| Crystal | Space group | Case | experiment | Theory | Remark | Result |
|---|---|---|---|---|---|---|
| kyawthuite (BiSbO4) | C2/c | - | highest zone-centre phonon 783 cm⁻¹ (powder, Raman) | rev-vdW-DF2 | without LO-TO splitting | top optical phonon 714 cm⁻¹ |
| Cu2BaGeS4 | P3121 | - | band gap 2.49 eV (UV-vis diffuse reflectance) | r2SCAN | - | calculated least direct gap 1.37 eV |
| hexagonal Mn5Si3 | - | - | a = 6.91, c = 4.81 Å (hexagonal D8_8, 300 K) | SCAN | - | lattice constant a 6.928 Å; lattice constant c 4.813 Å |
| Fe2LuO4 | R-3m | - | - | vdW-DF3-opt2 | - | spin moment of Fe 3.32 μB |
| MnBaF4 | Cmc21 | - | - | revPBE | - | energy of formation -3.04 eV per atom |
| HgGdCsSe3 | Cmcm | structure relaxed with r2SCAN+rVV10 | band gap 2.53 eV (orthorhombic, single crystal, (001) face) | LC-ωPBE | - | calculated least direct gap 6.88 eV |
| Cd3As2 | I41/acd | - | a = 12.67, c = 25.48 Å (α, body-centered tetragonal, single crystal, X-ray Weissenberg photographs) | revPBE | - | lattice constant a 13.014 Å; lattice constant c 26.195 Å |
| CoTiO3 | R-3 | - | static permittivity 19.5 (ceramic, at microwave frequency) | r²SCAN+U, with HSE06's ε∞ | - | static permittivity 19.7 |
| MnBiO3 | C2/c | - | - | HSE06+D3 | - | volume 12.1 Å³ per atom |
| FeCaSi2O6 hedenbergite | - | - | - | BEEF-vdW | - | spin moment of Fe 3.44 μB |
| RbTi2(PO4)3 | R-3c | - | - | RPBE | - | energy of formation -2.39 eV per atom |
| YNiSi3 | Cmmm | - | - | BEEF-vdW | - | energy of formation -0.65 eV per atom |
| β-TiBa2O4 | - | - | - | revTPSS | - | calculated band gap 4.36 eV |
| CaMg2Bi2 | P-3m1 | on the r2SCAN+rVV10 structure | - | GLLB-SC | - | calculated least direct gap 1.45 eV |
| Be4B | P4/nmm | - | formation enthalpy -18.8 kcal/mol (298 K) | LAK | - | energy of formation 0.01 eV per atom |
| B6O | R-3m | - | bulk modulus 230 GPa (polycrystal) | PBE+D3 | - | bulk modulus 234 GPa |